Computed values

SevenNet-0 (machine-learned potential) gives TiCuAl (F-43m) a v$_{L}$ (polycrystal) of 5.653 km/s, an isotropic aggregate V$_{S}$ of 2.603 km/s and a Debye temperature from elastic constants of 344.0 K.
PET-OMat-S (machine-learned potential) predicts that B2 PdCa has a v$_{L}$ (polycrystal) of 3.469 km/s, an isotropic aggregate V$_{S}$ of 1.343 km/s and a Debye temperature from elastic constants of 161.3 K.
GGA-PBEsol gives HfTiH4 (P4/mmm) a v$_{L}$ (polycrystal) of 4.922 km/s, an isotropic aggregate V$_{S}$ of 2.075 km/s and a Debye temperature from elastic constants of 353.0 K.
LDA gives ZnSe a v$_{L}$ (polycrystal) of 4.545 km/s, an isotropic aggregate V$_{S}$ of 2.387 km/s and a Debye temperature from elastic constants of 284.9 K. In the lab, it shows a longitudinal speed of sound of 4.37 km/s, a transverse speed of sound of 2.46 km/s and a Debye temperature of 289 K (calorimetric, low-temperature heat capacity).
PET-OMAD-S (machine-learned potential) gives L12 Pd$_{3}$Au a v$_{L}$ (polycrystal) of 3.996 km/s, an isotropic aggregate V$_{S}$ of 1.680 km/s and a Debye temperature from elastic constants of 228.7 K.
GGA-PBEsol gives antifluorite Mg$_{2}$Si a v$_{L}$ (polycrystal) of 7.681 km/s, an isotropic aggregate V$_{S}$ of 4.819 km/s and a Debye temperature from elastic constants of 572.3 K. In the lab, Mg2Si (Fm-3m) shows a Debye temperature of 578 K (from elastic constants, from measured elastic constants).
GGA-PBEsol gives Cd$_{2}$ZnBa$_{3}$ (P$\bar{3}$m1, trigonal) a v$_{L}$ (polycrystal) of 2.815 km/s, an isotropic aggregate V$_{S}$ of 1.645 km/s and a Debye temperature from elastic constants of 166.7 K.
r²SCAN predicts that TaTiGe2Si2 (F222) has a v$_{L}$ (polycrystal) of 6.260 km/s, an isotropic aggregate V$_{S}$ of 3.839 km/s and a Debye temperature from elastic constants of 511.0 K.
PET-OMat-S (machine-learned potential) gives HfNiGe (F-43m) a v$_{L}$ (polycrystal) of 4.974 km/s, an isotropic aggregate V$_{S}$ of 2.867 km/s and a Debye temperature from elastic constants of 371.2 K.
PET-OMAD-S (machine-learned potential) gives Al$_{2}$NiCu (Fm$\bar{3}$m, cubic) a v$_{L}$ (polycrystal) of 5.813 km/s, an isotropic aggregate V$_{S}$ of 2.783 km/s and a Debye temperature from elastic constants of 404.4 K.
PET-OMAD-S (machine-learned potential) gives B2 AlNi a v$_{L}$ (polycrystal) of 6.262 km/s, an isotropic aggregate V$_{S}$ of 3.186 km/s and a Debye temperature from elastic constants of 467.8 K.
PET-OMAD-S (machine-learned potential) gives ordered In$_{0.25}$Ga$_{0.75}$Sb (P$\bar{4}$3m, cubic) a v$_{L}$ (polycrystal) of 3.794 km/s, an isotropic aggregate V$_{S}$ of 2.104 km/s and a Debye temperature from elastic constants of 224.6 K.